Crystal & Symmetry & System & Functional & Remark & Result & experiment \\
\hline
α-CuInSe₂ & - & - & MS0 & - & V/N 24 Å^3/atom & volume 24.24 Å³/atom (diffraction) \\
Co₂GaGe & Fm3̄m & (001) in-plane biaxial strain of +4.5% & r2SCAN & without LO-TO splitting & highest-frequency Γ mode without LO–TO splitting 219 1/cm & - \\
Ga₂AlBP₄ & R3m & - & PBEsol & - & V/N 18 Å^3/atom & - \\
BaRuRhP2 & I-4m2 & - & PBEsol+DMFT & - & largest persistent d-electron local moment in the paramagnet 0.036 μ_B; maximum instantaneous local moment of a d shell 1.453 μ_B; m*/m_band 1.049 & - \\
Sr₂AuCu & Fm3̄m & - & SevenNet-l3i5 (machine-learned potential) & - & bulk elastic modulus 32 GPa & - \\
CaAl₂C₂ & P3̄m1 & - & PBEsol & - & CBM effective mass 0.38 m_0 & - \\
Zr₂Ga & P6₃/mmc & - & vdW-DF-C09 & - & calculated bandgap 0.0 eV & Zr2Ga (C16, I4/mcm): band gap 0 eV (a metal, no gap) \\
Zr₄MgSiC₂ & P6̄m2 & - & SevenNet-0 (machine-learned potential) & - & elastic modulus C44 33.38 GPa; ν_VRH 0.337; polycrystalline P-wave velocity 5.430 km s⁻¹; transverse wave speed cT in a polycrystalline solid 2.692 km s⁻¹; θD from the mean sound velocity 344.5 K & - \\
CdZn4S5 & R3m & - & PET-OMAD-S (machine-learned potential) & - & bulk elastic modulus 71 GPa & - \\
β-GaSe & P6₃/mmc & (101̄0) in-plane biaxial strain of -1% & DD-RSH-CAM & - & calculated smallest valence-to-conduction band gap at the same k-point 2.330 eV & unstrained GaSe (P63/mmc): smallest direct gap 1.97 eV (powder, diffuse reflectance) \\
zircon-type HfSiO₄ & - & (001) in-plane biaxial strain of +3% & optB88-vdW & - & strain energy per atom 22.02 meV per atom; average of the two in-plane principal stresses (tension taken as positive) 10.41 GPa & - \\
Cu₂In₂STe₂Se & P1 & - & PET-MAD-S 1.6 (machine-learned potential) & - & arithmetic mean of the Voigt and Reuss shear moduli 21.23 GPa; VRH Young's modulus 56.38 GPa; ω_max(Γ) of the simulation cell 281.9 1/cm; formation energy referenced to the C2 phases of Cu₂In₂SSe₃ and Cu₂In₂STe₃ 3.127 meV per atom; ν_VRH 0.328; polycrystalline P-wave velocity 3.812 km s⁻¹ & - \\
ZnSiO3 & Pm-3m & - & rigid-ion Morse (force field) & - & lowest optical phonon frequency at Γ (imaginary shown as negative) -129.8 1/cm & - \\
YAgS2 & C2 & - & r2SCAN & - & calculated smallest valence-to-conduction band gap at the same k-point 2.586 eV & - \\
Pd2AgZn6 & P-62m & - & r2SCAN & - & volumetric mass density 9.013 g cm⁻³; avg. NN distance rNN 2.630 angstrom; a-axis length 7.419 angstrom; lattice constant c 2.756 angstrom; average distance from the Ag site to its 11 nearest neighbors 2.712 angstrom & - \\
Pd₄Se & P4̄2₁c & (001) in-plane biaxial strain of -3%, no out-of-plane cell relaxation & PBEsol & - & DOS within ~0.2 eV of EF 0.409 states/eV per atom; strain energy per atom 34.68 meV per atom; average of the two in-plane principal stresses (tension taken as positive) -13.12 GPa & - \\
PtAsTe & Pmn2₁ & - & PBEsol & - & DOS within ~0.2 eV of EF 0.514 states/eV per atom; arithmetic mean of the Voigt and Reuss shear moduli 32.80 GPa; VRH Young's modulus 90.08 GPa; ν_VRH 0.373; polycrystalline P-wave velocity 4.014 km s⁻¹; transverse wave speed cT in a polycrystalline solid 1.806 km s⁻¹ & - \\
MoCo₂ & Cmcm & - & r2SCAN & doubtful: a missing or small moment may come from starting with too little spin, or none & formation enthalpy 0.2 eV/atom & - \\
ordered Ge₀.₂₅Si₀.₇₅ & P4̄m2 & (001) in-plane biaxial strain of +1.5% & rSCAN & - & strain energy per atom 4.965 meV per atom; average of the two in-plane principal stresses (tension taken as positive) 2.510 GPa & - \\
WPt2Cu & P4/mmm & +1.5% biaxial strain in the (100) plane, other dimensions held & r2SCAN & - & DOS within ~0.2 eV of EF 0.449 states/eV per atom; average electron speed at the Fermi level 5.664 10⁵ m/s; strain energy per atom 10.93 meV per atom; average of the two in-plane principal stresses (tension taken as positive) 7.738 GPa & - \\
HfRuI2Br4 & C2/m & - & r²SCAN+D3(BJ) & - & ω_max(Γ) of the simulation cell 243.2 1/cm & - \\
Lu₂Rh₂Sb & Immm & at the lattice parameters of La₂Rh₂Sb & r²SCAN+SOC & - & DOS within ~0.2 eV of EF 0.457 states/eV per atom & - \\
VRuAgZn & F4̄3m & at the lattice parameters of VRuRhZn & PBEsol+DMFT & - & calculated bandgap 0.0 eV & - \\
ScNb₂Si & P4/mmm & - & HISS & - & V/N 17 Å^3/atom & - \\
TlP & I4/m & at 1 GPa & r²SCAN-L & - & DOS within ~0.2 eV of EF 0.328 states/eV per atom & - \\
In3GaPSb3 & Amm2 & - & SCAN+rVV10 & - & DOS within ~0.4 eV of EF 0.108 states/eV per atom & - \\
Rb₂MgGeTe₄ & I4̄2m & (100) in-plane biaxial strain of -0.8% & PBEsol & - & strain energy per atom 0.581 meV per atom; average of the two in-plane principal stresses (tension taken as positive) -0.347 GPa & - \\
AlN & R3m & +0.8% [0001] uniaxial strain & r2SCAN & - & lowest optical phonon frequency at Γ (imaginary shown as negative) 144.0 1/cm; isotropic average of the lattice thermal conductivity tensor at 300 K 221.0 W/(m K); basal-plane (⊥ c) lattice thermal conductivity at T = 300 K 245.7 W/(m K); mean κ_lat of the monoisotopic crystal at T = 300 K 221.3 W/(m K) & unstrained AlN (P63mc): thermal conductivity 285 W/(m K) (300 K); unstrained AlN (wurtzite, P63mc): thermal conductivity 2.85 W/(cm K), or 285 W/(m K) (300 K, highest measured value) \\
HfZr₂Ir₆Pt₃ & C2/m & - & SevenNet-0 (machine-learned potential) & - & bulk elastic modulus 258 GPa & - \\
K₃LuNb₂O₈ & P3̄m1 & - & r²SCAN+D3(BJ)-ATM & - & lowest optical phonon frequency at Γ (imaginary shown as negative) -25.69 1/cm; mean clamped-ion dielectric constant 3.140; n∞ (orientational average) 1.772; birefringence (ne − no) 0.035 & - \\
Sc₂SeI₄ & I4/mmm & - & PET-OMAD-S (machine-learned potential) & - & V/N 29 Å^3/atom & - \\
AlGa₂PO₇ & Cm & - & r2SCAN & without LO-TO splitting & highest-frequency Γ mode without LO–TO splitting 1164 1/cm & - \\